Calculated properties

DFT (PBEsol) predicts that HfTa$_{3}$Rh$_{4}$ [Cm] (under biaxial strain of +0.8% in the (001) plane) has an a-axis length of 5.784 angstrom, a lattice parameter b of 9.169 angstrom, a c-axis length of 5.342 angstrom, a density ρ of 14.65 g/cc, an average nearest-neighbor distance ⟨d$_{NN}$⟩ of 2.612 angstrom and a shortest Rh–X distance (X in the first shell) of 2.596 angstrom.
HSE06+D3 gives O [P4$_{2}$/mnm] (at 1.5 gigapascals) (remark: doubtful: two programs disagree under rVV10) an a-axis length of 4.326 angstrom, an average nearest-neighbor distance ⟨d$_{NN}$⟩ of 1.208 angstrom, a shortest O–X distance (X in the first shell) of 1.208 angstrom, a longest O bond length in the first coordination shell of 1.208 angstrom and a relative volume change of -17.88 %.
hybrid DFT (HSE06) predicts that orthorhombic tridymite (SiO$_{2}$) [C222$_{1}$] (at 4.5 gigapascals) has an a-axis length of 4.643 angstrom, a lattice parameter b of 8.611 angstrom, a c-axis length of 7.850 angstrom, a density ρ of 2.543 g/cc, an average nearest-neighbor distance ⟨d$_{NN}$⟩ of 1.600 angstrom and a shortest O–X distance (X in the first shell) of 1.593 angstrom. Measurements on SiO2 (C2221) find a = 5.034, b = 8.755, c = 8.212 Å (diffraction, on the paper's own axes). Measurements on SiO2 (α-tridymite, C2221) at ambient pressure find a density of 2.26 g/cm³ (natural mineral).
DFT (r2SCAN) predicts that ZnWO$_{4}$ [P2/c] (under uniaxial strain of +2.4% in the [001] direction) has an a-axis length of 4.639 angstrom, a lattice parameter b of 5.675 angstrom, a c-axis length of 5.030 angstrom, a density ρ of 7.855 g/cc, an average nearest-neighbor distance ⟨d$_{NN}$⟩ of 1.872 angstrom and a shortest W–X distance (X in the first shell) of 1.789 angstrom. As measured, ZnWO4 (wolframite, P2/c) has a = 4.68, b = 5.712, c = 4.933 Å (powder x-ray diffraction, on the paper's own axes). As measured, unstrained ZnWO4 (sanmartinite, P2/c) has a density of 7.872 g/cm³ (X-ray density).
DFT (r2SCAN) gives Rh$_{2}$In$_{3}$ [P$\bar{3}$m1] (under uniaxial strain of -1.6% in the [0001] direction) an a-axis length of 4.508 angstrom, a c-axis length of 5.406 angstrom, a density ρ of 9.602 g/cc, an average nearest-neighbor distance ⟨d$_{NN}$⟩ of 2.697 angstrom, a shortest In–X distance (X in the first shell) of 2.690 angstrom and a longest In bond length in the first coordination shell of 3.226 angstrom.
DFT (r2SCAN) gives Ca$_{10}$CuAg [I4/mmm] (under biaxial strain of -2.4% in the (110) plane) an a-axis length of 5.297 angstrom, a c-axis length of 29.89 angstrom, a density ρ of 2.267 g/cc, an average nearest-neighbor distance ⟨d$_{NN}$⟩ of 3.411 angstrom, a shortest Ag–X distance (X in the first shell) of 3.148 angstrom and a longest Ag bond length in the first coordination shell of 3.148 angstrom.
DFT (r2SCAN) predicts that NaScPb$_{2}$O$_{6}$ [R3] has an a-axis length of 5.586 angstrom, a c-axis length of 14.74 angstrom, a density ρ of 7.231 g/cc, an average nearest-neighbor distance ⟨d$_{NN}$⟩ of 2.131 angstrom and an average distance d$_{avg}$ from Pb to the 6 nearest atoms of 2.201 angstrom.
DFT (r2SCAN) gives Hf$_{2}$Si [I4/mcm] (under uniaxial strain of -2% in the [110] direction) an a-axis length of 6.511 angstrom, a c-axis length of 5.190 angstrom, a density ρ of 11.63 g/cc, an average nearest-neighbor distance ⟨d$_{NN}$⟩ of 2.718 angstrom, a shortest Si–X distance (X in the first shell) of 2.595 angstrom and a longest Si bond length in the first coordination shell of 2.796 angstrom. Experiment gives unstrained Hf2Si (Al2Cu type, I4/mcm) a = 6.553, c = 5.186 Å. Experiment gives unstrained Hf2Si (tetragonal, I4/mcm) a density of 11.7 g/cm³ (calculated from lattice constants).
DFT (PBEsol) predicts that Rh2O3(II)-type Ga$_{2}$O$_{3}$ has an a-axis length of 7.356 angstrom, a lattice parameter b of 5.013 angstrom, a c-axis length of 5.122 angstrom, a density ρ of 6.592 g/cc and an average nearest-neighbor distance ⟨d$_{NN}$⟩ of 1.942 angstrom. When Ga2O3 (alpha, R-3c) is measured, the density is 6.44 g/cm³.
DFT (r2SCAN) gives CdHg$_{2}$Zn$_{2}$S$_{5}$ [R3m] an a-axis length of 4.006 angstrom, a c-axis length of 50.07 angstrom, a density ρ of 5.761 g/cc and an average nearest-neighbor distance ⟨d$_{NN}$⟩ of 2.431 angstrom.
DFT (r2SCAN) predicts that Au$_{4}$AgIn [C2/m] (under uniaxial strain of -0.8% in the [001] direction) has an a-axis length of 4.997 angstrom, a lattice parameter b of 9.093 angstrom, a c-axis length of 4.950 angstrom, a density ρ of 15.49 g/cc, an average nearest-neighbor distance ⟨d$_{NN}$⟩ of 2.896 angstrom and a shortest Ag–X distance (X in the first shell) of 2.894 angstrom.
DFT (r2SCAN) predicts that K$_{2}$MgGeSe$_{4}$ [I$\bar{4}$2m] has an a-axis length of 8.068 angstrom, a c-axis length of 6.675 angstrom, a density ρ of 3.753 g/cc, an average nearest-neighbor distance ⟨d$_{NN}$⟩ of 2.650 angstrom and an average distance d$_{avg}$ from Se to the 2 nearest atoms of 2.497 angstrom.
DFT (r2SCAN) predicts that half-Heusler TiPtGe [F-43m] (+1% uniaxial strain along [111]) has an a-axis length of 5.959 angstrom, a density ρ of 9.908 g/cc, an average nearest-neighbor distance ⟨d$_{NN}$⟩ of 2.576 angstrom, a shortest Ge–X distance (X in the first shell) of 2.577 angstrom, a longest Ge bond length in the first coordination shell of 2.592 angstrom and an average strain perpendicular to the loading direction of -0.271 %. As measured, unstrained TiPtGe (F-43m) has a = 5.935 Å (powder, diffraction).
DFT (r2SCAN) gives ZnS [P63mc] an a-axis length of 3.810 angstrom, a c-axis length of 49.80 angstrom, a density ρ of 4.134 g/cc, an average nearest-neighbor distance ⟨d$_{NN}$⟩ of 2.333 angstrom, a shortest Zn–X distance (X in the first shell) of 2.333 angstrom and a longest Zn bond length in the first coordination shell of 2.338 angstrom. In the lab, ZnS (P63mc) shows a = 3.82, c = 50.08 Å (16-layer polytype, diffraction). In the lab, ZnS (α, hexagonal, P63mc) shows a density of 3.98 g/cm³.
DFT (r2SCAN) predicts that TaPt3 [Fmmm] has an a-axis length of 5.566 angstrom, a lattice parameter b of 5.571 angstrom, a c-axis length of 8.041 angstrom, a density ρ of 20.41 g/cc, an average nearest-neighbor distance ⟨d$_{NN}$⟩ of 2.783 angstrom and an average distance d$_{avg}$ from Ta to the 12 nearest atoms of 2.804 angstrom.
DFT (r2SCAN) gives BaCaNi [P2$_{1}$/m] (under uniaxial strain of +1% in the [100] direction) an a-axis length of 6.187 angstrom, a lattice parameter b of 4.178 angstrom, a c-axis length of 8.363 angstrom, a density ρ of 3.687 g/cc, an average nearest-neighbor distance ⟨d$_{NN}$⟩ of 2.812 angstrom and a shortest Ni–X distance (X in the first shell) of 2.421 angstrom.
DFT (r2SCAN) gives ZrInAl$_{2}$ [I$\bar{4}$m2] an a-axis length of 4.034 angstrom, a c-axis length of 9.332 angstrom, a density ρ of 5.687 g/cc and an average nearest-neighbor distance ⟨d$_{NN}$⟩ of 2.852 angstrom.
hybrid DFT (HSE06) predicts that NaIrTe$_{2}$ [P6$_{3}$/mmc] (under biaxial strain of +1.5% in the (0001) plane) has an a-axis length of 4.084 angstrom, a c-axis length of 14.62 angstrom, a density ρ of 7.396 g/cc, an average nearest-neighbor distance ⟨d$_{NN}$⟩ of 2.851 angstrom, a shortest Na–X distance (X in the first shell) of 3.339 angstrom and a longest Na bond length in the first coordination shell of 3.339 angstrom.
DFT (r2SCAN) predicts that GaAsS4 [I-4, No. 82] has an a-axis length of 5.668 angstrom, a c-axis length of 9.056 angstrom, a density ρ of 3.115 g/cc, an average nearest-neighbor distance ⟨d$_{NN}$⟩ of 2.200 angstrom, a shortest As–X distance (X in the first shell) of 2.183 angstrom and a longest As bond length in the first coordination shell of 2.183 angstrom.
DFT (r2SCAN) gives Pt$_{2}$CuAl [P4/mmm] an a-axis length of 3.969 angstrom, a c-axis length of 3.491 angstrom, a density ρ of 14.51 g/cc and an average nearest-neighbor distance ⟨d$_{NN}$⟩ of 2.643 angstrom.
DFT (r2SCAN) gives tetragonal LaVO$_{4}$ [I4$_{1}$/amd] an a-axis length of 7.462 angstrom, a c-axis length of 6.549 angstrom, a density ρ of 4.623 g/cc, an average nearest-neighbor distance ⟨d$_{NN}$⟩ of 1.841 angstrom and an average distance d$_{avg}$ from V to the 4 nearest atoms of 1.716 angstrom. When LaVO4 (I41/amd) is measured, a = 7.457, c = 6.548 Å (powder).
r2SCAN+rVV10 gives ottemannite Sn2S3 [Pnma] (-1.5% biaxial strain in the (001) plane) an a-axis length of 8.837 angstrom, a lattice parameter b of 3.703 angstrom, a c-axis length of 14.33 angstrom, a density ρ of 4.726 g/cc, an average nearest-neighbor distance ⟨d$_{NN}$⟩ of 2.559 angstrom and a shortest Sn–X distance (X in the first shell) of 2.515 angstrom. As measured, Sn2S3 (Pnma) has a = 8.864, b = 3.747, c = 14.02 Å (diffraction, on the paper's own axes). As measured, unstrained Sn2S3 (ottemannite, Pnma) has a density of 4.87 g/cm³ (synthetic).
r2SCAN+D3(BJ) gives AgSCO$_{3}$F$_{3}$ [R$\bar{3}$] an a-axis length of 5.192 angstrom, a c-axis length of 32.69 angstrom, a density ρ of 3.354 g/cc, an average nearest-neighbor distance ⟨d$_{NN}$⟩ of 1.514 angstrom and an average distance d$_{avg}$ from Ag to the 6 nearest atoms of 2.480 angstrom. When it is measured, a = 5.312, c = 32.66 Å (100 K, diffraction).
DFT (r2SCAN) predicts that YRu$_{2}$GeP [I4mm] has an a-axis length of 4.125 angstrom, a c-axis length of 9.727 angstrom, a density ρ of 7.918 g/cc and an average nearest-neighbor distance ⟨d$_{NN}$⟩ of 2.500 angstrom.